- Mg6N2PSb (P4/mmm, no. 123), -3.6% uniaxial deformation along [110]: DFT-PBEsol volume 15.0 Å³ per atom
- Pb2Ge5Si5 (P3m1, no. 156), under biaxial strain of -1.6% in the (0001) plane: DFT (r2SCAN) strain normal to the (0001) plane 0.926 %
- ZrTiH4 (C2/m), -3% biaxial strain in the (001) plane, other dimensions held: DFT-PBE mean distance to the nearest neighbour 1.914 Å, shortest distance from Zr to its first shell of neighbours 1.996 Å, longest distance from Zr to its first shell of neighbours 2.067 Å
- SnBi2PbO6 (R32, no. 155), at 2.5 gigapascals: DFT-PBEsol volume 16.1 Å³ per atom
- HfPtGe2 (Pmn21), -1% biaxial strain in the (001) plane: DFT (r2SCAN) volume 17.7 Å³ per atom
- SiC (P63/mmc, no. 194), -1% uniaxial deformation along [11-20]: DFT (LDA) volume 8.2 Å³ per atom; vs experimental value: unstrained SiC (24-layer polytype, R3m): volume = 10.37 Å³/atom (diffraction)
- Sc2InBN4 (I-4m2, no. 119): DFT (LDA) electron effective mass 0.59 electron masses
- tetragonal BaNi2As2 (I4/mmm), +3% uniaxial strain along [001]: rSCAN calculated band gap 0.00 eV; vs experimental value: unstrained BaNi2As2 (I4/mmm): band gap = 0 eV (metallic, no gap)